Lu3AlO6 in R-3; G0W0 with spin-orbit coupling; computed band-gap energy 6.68 eV
Al$_{3}$La$_{4}$O$_{10}$ in I4/mmm; r²SCAN; computed band-gap energy 0.00 eV
Cd4TeSeS2 in I-42m, tetragonal; G0W0 with spin-orbit coupling; computed band-gap energy 1.68 eV
strontium zinc oxide (SrZnO$_{2}$) in Pnma; HSE; computed band-gap energy 3.89 eV [experiment: SrZnO2 (Pnma): band gap 3.95 eV (nanostructure, optical absorption edge)]
Na4Cu3FeO8 in P2/m; r²SCANh; computed band-gap energy 0.64 eV
CdCaSe$_{2}$ in P4/nmm; HSE; computed band-gap energy 1.89 eV
K$_{5}$Li$_{3}$Ti$_{8}$O$_{40}$As$_{8}$ in P1; r²SCANh; computed band-gap energy 4.61 eV
Fe13Zn3 in Amm2; r²SCAN; computed band-gap energy 0.00 eV
Ti$_{2}$Tl$_{2}$O$_{7}$ in C2/m; DD-r²SCANH with spin-orbit coupling; computed band-gap energy 3.76 eV
Al$_{2}$Ca$_{3}$P$_{4}$ in C2/c; GW (G₀W₀@r²SCAN); computed band-gap energy 2.35 eV
ordered In$_{0.75}$Ga$_{0.25}$N in Cm; HSE; computed band-gap energy 1.01 eV
C$_{8}$N$_{2}$F$_{4}$ in P2$_{1}$2$_{1}$2$_{1}$; HSE; computed band-gap energy 4.21 eV